formula	symmetry	system	theory	remark	result	experiment
K3In2Br5	I4/mmm	-3.6% biaxial strain in the (100) plane	GGA-PBEsol	-	electron effective mass m* 0.31 mₑ	-
SrCaMg4Al4N8	P1	+1.5% biaxial strain in the (001) plane	HSE	-	longest Sr–neighbour distance in the first coordination sphere 2.901 angstrom; strain component in the direction normal to (001) -0.849 %	-
Hf2V2C3N	R-3m	-	GGA-PBEsol	-	formation enthalpy -0.94 eV per atom	-
Ga6InN3As4	R3m	-	SevenNet-l3i5 (machine-learned potential)	-	incompressibility 73 GPa	-
Pb3Si3N8	P-6	-	r²SCAN	-	second-order elastic constant C33 305.7 GPa; second-order elastic constant C44 42.73 GPa; isotropic Poisson ratio (VRH) 0.278; isotropic aggregate V_P 5.045 km s⁻¹; polycrystalline transverse sound velocity 2.799 km s⁻¹; Debye temperature Θ_D from the average sound velocity 386.9 K	-
LaFCl2	R3m	+1.5% strain applied along the [1-100] axis	LDA	doubtful: the result may owe much to the strain of another method's geometry	reciprocal of the direction-averaged inverse hole effective mass 1.258 mₑ	-
ramsdellite TiO2	Pnma	-	HSE	-	calculated bandgap 4.13 eV	TiO2 (anatase, I41/amd): band gap 3.2 eV (bulk value)
Ga3NAs2	I-4m2	(001) biaxial strain, ε = -0.8%	PET-OMat-S+D3(BJ) (machine-learned potential)	-	atomic volume 18.4 A^3/atom	-
Cr2TaNb2N5	P1	-	PBEsol+DMFT	-	maximum dynamically screened moment of a d shell in the paramagnetic state 2.441 Bohr magnetons; highest instantaneous on-site magnetic moment of the d electrons 2.775 Bohr magnetons	-
Ni2LaMgSb2	P-3m1	-	PBEsol+DMFT	-	maximum dynamically screened moment of a d shell in the paramagnetic state 0.070 Bohr magnetons; highest instantaneous on-site magnetic moment of the d electrons 0.911 Bohr magnetons; quasiparticle mass enhancement 1/Z 1.216	-
VWMoSe6	P3m1	on the lattice of NbWMoSe6	r2SCAN+rVV10	-	D(E) averaged from about 0.2 eV below to about 0.2 eV above E_F 0.098 states/eV per atom; spin polarisation near the Fermi level 0.91 %; Voigt–Reuss–Hill shear modulus 30.06 GPa; Young's modulus (Voigt–Reuss–Hill average) 73.16 GPa; second-order elastic constant C11 159.4 GPa; second-order elastic constant C12 38.86 GPa	-
HfZrSeO5	Pm	-1% uniaxial strain along [010]	r2SCAN50	-	calculated bandgap 4.42 eV	-
Al2Co3W3	R32	-	MACE-MPA-0 (machine-learned potential)	-	formation enthalpy -0.02 eV per atom	-
SrAg2S2	C2/c	-	HSE	-	electron effective mass m* 0.28 mₑ	-
orthorhombic SiSe2	-	(001) biaxial strain, ε = -1.5%	MACE-MPA-0+D3(BJ) (machine-learned potential)	-	lowest zone-center optical phonon frequency (negative if imaginary) 49.77 cm^-1	-
Pb5In7	Pmm2	(001) biaxial strain, ε = +2.25%	PET-MAD-S 1.6 (machine-learned potential)	-	atomic volume 28.6 A^3/atom	-
SnAl4Sb2Se	I-42m	in the Ga4SnSb2Se lattice	MACE-MPA-0 (machine-learned potential)	-	incompressibility 50 GPa	-
Sn3SeTe2	I4/mmm	+1.5% strain applied along the [001] axis	r²SCAN	-	mean transverse normal strain -0.092 %	-
Cu4Pt2Ni	R3m	-	SevenNet-0 (machine-learned potential)	-	atomic volume 13.1 A^3/atom	-
KLiSO4	I-4	-	B1WC	-	calculated bandgap 7.21 eV	-
L12 Fe3Ga	Pm-3m	-	GGA-PBEsol	-	unit-cell parameter a 3.598 angstrom; theoretical density 8.458 g cm⁻³; mean NN distance 2.544 angstrom; distance from iron to the closest atom in its first coordination shell 2.544 angstrom; longest Fe–neighbour distance in the first coordination sphere 2.544 angstrom	a = 3.701 Å (diffraction)
ZnNaCsS2	C2/c	-	GGA-PBEsol	without LO-TO splitting	maximum zone-center phonon frequency (no LO-TO splitting) 321 cm^-1	-
InCd2AgSe4	I-42m	-	MS0	-	atomic volume 28.5 A^3/atom	-
Al5Co4Ta	P4/mmm	(001) biaxial strain, ε = +0.5%	MACE-MPA-0 (machine-learned potential)	-	atomic volume 12.6 A^3/atom	-
TaScCa2O6	P4/mmm	-	LDA	-	calculated bandgap 1.89 eV	-
As2SSe2	C2/m	under an applied pressure of 2 GPa	MN12-SX	-	electron effective mass m* 0.18 mₑ	-
Cu3AlTi	R-3m	37% unlike-species pairs, R-3m ordering	BEEF-vdW	doubtful: it includes the strain energy of another functional's geometry	formation enthalpy -0.09 eV per atom	-
Fe3Ir	P63/mmc	+3% biaxial strain in the (0001) plane, other dimensions held	vdW-DF-cx	-	D(E) averaged from about 0.2 eV below to about 0.2 eV above E_F 1.337 states/eV per atom	-
Ga4HgAs4Se	R3m	-	r²SCAN	-	electron effective mass m* 0.04 mₑ	-
KH2PO3Se	Cm	-	PET-OMAD-S (machine-learned potential)	-	atomic volume 14.8 A^3/atom	-
TiLi2MgS4	I-42m	-	HSE	-	calculated minimum direct band gap 3.500 eV; reciprocal of the direction-averaged inverse hole effective mass 1.461 mₑ	-
Al5NbTi6	P2/m	-	WC	-	D(E) averaged from about 0.4 eV below to about 0.4 eV above E_F 0.844 states/eV per atom	-